Compound; Symmetry; Case; Functional; Calculated smallest direct gap [eV]; measured
cubic ZnS; -; at 10 GPa; LDA+U; 2.794; ZnS (sphalerite, F-43m) at ambient pressure: band gap = 3.6 eV
alpha-quartz-type BeF2; -; -; GW (G₀W₀@PBE); 13.14; -
CaI2; #58; -; TPSS; 3.768; -
Al2BAs3; #156; on the lattice of Al2BP3; HSE; 1.565; -
AlSb; -; +3.6% shear strain between [001] and [110]; mBJ; 2.009; AlSb (F-43m): smallest direct gap = 2.22 eV (single crystal, 300 K, p-type, electroreflectance)
ordered In0.5Al0.5N; #160; -; GGA-PBE; 0.766; In0.5Al0.5N (alloy, wurtzite, P63mc): optical gap = 2.56 eV (film, sputtered on sapphire, degenerate n-type 10^20-10^21 cm-3, Burstein-Moss shifted)
wurtzite SiC; -; -; HSE06@PBE; 5.074; SiC (3C, F-43m): smallest direct gap = 6.0 eV (298 K)
TiPtSi; #216; -; HSE; 2.711; -
cubic BaCl2; Fm-3m; -; GW (G₀W₀@PBE); 8.042; -
AlBP2; #115; at 10 GPa; GW (G₀W₀@PBE); 1.294; -
AlH3; R-3c; at 5 GPa; PBE0; 5.199; AlH3 (R-3c) at ambient pressure: optical gap = 3.72 eV (powder, UV-vis diffuse reflectance absorption edge)
Sr2NH; #166; +2.4% uniaxial strain along [11-20]; HSE06+D3(BJ); 2.740; -
LaYO3; #156; at 3 GPa; r²SCAN; 4.888; -
rutile SnO2; #136; +1% uniaxial strain along [001], other dimensions held; HSE06@PBE; 2.575; SnO2 (P42/mnm): band gap = 3.5 eV (n-type electrode)
Cu2O; #224; +1.5% uniaxial strain along [001]; r²SCAN; 0.745; unstrained Cu2O (Pn-3m): band gap = 2.1 eV (298 K)
CsCl-type RbBr; #221; -; GGA-PBE; 4.069; RbBr (rocksalt, Fm-3m): band gap = 7.4 eV